With vdW-DF-cx, we obtain for monoclinic F6GdK3 [P21/c] (remark: without LO-TO splitting) a maximum zone-center phonon frequency (no LO-TO splitting) of 448 1/cm.

Experiment gives Sb2Te3 (R-3m) a highest zone-centre phonon of 165 cm⁻¹ (rhombohedral, Raman spectroscopy). Calculations on tellurantimony (Sb2Te3) with rev-vdW-DF2 (remark: without LO-TO splitting) yield a maximum zone-center phonon frequency (no LO-TO splitting) of 162 1/cm.

When Ba2MgO6W (Fm-3m) is measured, the highest zone-centre phonon is 817 cm⁻¹ (ordered perovskite, nu1 mode of WO6 octahedron, Raman). Calculations on double perovskite Ba2MgO6W with PBEsol, harmonic, on the crystal relaxed again in that (remark: without LO-TO splitting) yield a maximum zone-center phonon frequency (no LO-TO splitting) of 806 1/cm.

Measurements on MgO3Ti (R-3) find a highest zone-centre phonon of 714 cm⁻¹ (powder, 293 K, Raman spectroscopy). With r2SCAN0, we obtain for ilmenite MgO3Ti (remark: without LO-TO splitting) a maximum zone-center phonon frequency (no LO-TO splitting) of 744 1/cm.

With PBEsol, harmonic, on the crystal relaxed again in that, we obtain for KPb2Cl5 [P21/c] (remark: it relaxed far from the starting structure; without LO-TO splitting) a maximum zone-center phonon frequency (no LO-TO splitting) of 213 1/cm.

Experimentally, N5Ta3 (orthorhombic N5Ta3, Cmcm) has a highest zone-centre phonon of 910 cm⁻¹ (film, 300 K, Raman spectroscopy). With r2SCAN0, we obtain for anosovite-type N5Ta3 (remark: without LO-TO splitting) a maximum zone-center phonon frequency (no LO-TO splitting) of 930 1/cm.

Calculations on tetragonal BiClO with rVV10 (remark: without LO-TO splitting) yield a maximum zone-center phonon frequency (no LO-TO splitting) of 449 1/cm.

With HSEsol, we obtain for skutterudite As3Co [Im-3] (remark: without LO-TO splitting) a maximum zone-center phonon frequency (no LO-TO splitting) of 350 1/cm.

When Cu3N (cubic anti-ReO3, Pm-3m) is measured, the highest zone-centre phonon is 629.1 cm⁻¹ (film, FTIR reflectivity and transmissivity). Calculations on Cu3N [Pm-3m] with r2SCAN, harmonic (remark: without LO-TO splitting) yield a maximum zone-center phonon frequency (no LO-TO splitting) of 668 1/cm.

Experimentally, EuS (Fm-3m) has a zone-centre TO phonon of 178.4 cm⁻¹ (cubic, IR measurement). With B3LYP, we obtain for rock-salt EuS [Fm-3m] (remark: without LO-TO splitting) a maximum zone-center phonon frequency (no LO-TO splitting) of 158 1/cm.

In the lab, ClHg (I4/mmm) shows a highest zone-centre phonon of 270 cm⁻¹ (A1g symmetric Hg-Cl stretch, Raman). Calculations on calomel (ClHg) with r2SCANh (remark: without LO-TO splitting) yield a maximum zone-center phonon frequency (no LO-TO splitting) of 275 1/cm.

With BLYP, we obtain for corundum-type Cr2O3 (remark: without LO-TO splitting) a maximum zone-center phonon frequency (no LO-TO splitting) of 599 1/cm.

Experiment gives ClLi (Fm-3m) a highest zone-centre phonon of 201 cm⁻¹ (film, far-infrared transmission). Calculations on rock-salt ClLi [Fm-3m] with revPBE (remark: without LO-TO splitting) yield a maximum zone-center phonon frequency (no LO-TO splitting) of 137 1/cm.

With optB86b-vdW, we obtain for AsCNb2 MAX phase [P63/mmc] (remark: without LO-TO splitting) a maximum zone-center phonon frequency (no LO-TO splitting) of 615 1/cm.

Experimentally, Al2MgO4 (Fd-3m) has a highest zone-centre phonon of 768 cm⁻¹ (cubic spinel, single crystal, confocal Raman). With RPBE, we obtain for Al2MgO4 spinel (remark: without LO-TO splitting) a maximum zone-center phonon frequency (no LO-TO splitting) of 720 1/cm.

In experiments on BrLi (Fm-3m), the highest zone-centre phonon is 170 cm⁻¹ (film, far-infrared transmission). Calculations on rock-salt BrLi with PET-OMat, harmonic, on a structure that the potential relaxed and DFT didn't (remark: without LO-TO splitting) yield a maximum zone-center phonon frequency (no LO-TO splitting) of 144 1/cm.